Crystal; Symmetry; Case; Theory; Remark; Result; experimental value
YZnPO; R-3m; -; r²SCAN; -; lowest q = 0 optical phonon frequency ν_opt (minus sign if imaginary) 85.89 1/cm; -
In2Al3AsBi4; R3m; -; MGGAC; -; near-Fermi-level density of states (DOS, window half-width ≈ 0.2 eV) 0.034 states/eV per atom; -
TaNbGe; I4mm; -; GGA-PBEsol; -; "lowest q = 0 optical phonon frequency ν_opt (minus sign if imaginary) 169.8 1/cm; ρph(300 K) in the ab plane 29.18 μΩ-cm; phonon-limited resistivity along the c axis at 300 K 15.75 μΩ-cm; total EPC strength λ 0.428; mean free path of electrons at 300 K 5.669 nm"; -
calcium diazenide (CaN2); I4/mmm; -; HSE12; -; computed bandgap energy 0.00 eV; -
rock-salt SnTe; Fm-3m; +2% uniaxial strain along [110]; PET-MAD-S 1.6 (machine-learned potential); -; volume 32.8 A^3/atom; unstrained SnTe (Fm-3m): volume 31.45 Å³/atom (diffraction)
ordered Hg0.75Zn0.25S0.25Te0.75; R3m; +2.4% biaxial strain in the (11-20) plane; Stillinger-Weber (force field); -; lowest q = 0 optical phonon frequency ν_opt (minus sign if imaginary) 54.68 1/cm; -
Ba2Au; P-3m1; -; vdW-DF2; -; lowest q = 0 optical phonon frequency ν_opt (minus sign if imaginary) 58.00 1/cm; -
silver gallium oxide (AgGaO2); I-42d; -1.2% uniaxial strain along [110]; optB88-vdW; doubtful: the gap is so narrow that the bands may be crossed or inverted; computed bandgap energy 0.05 eV; unstrained AgGaO2 (3-layer polytype, R-3m): band gap 2.5 eV (powder, diffuse reflectance)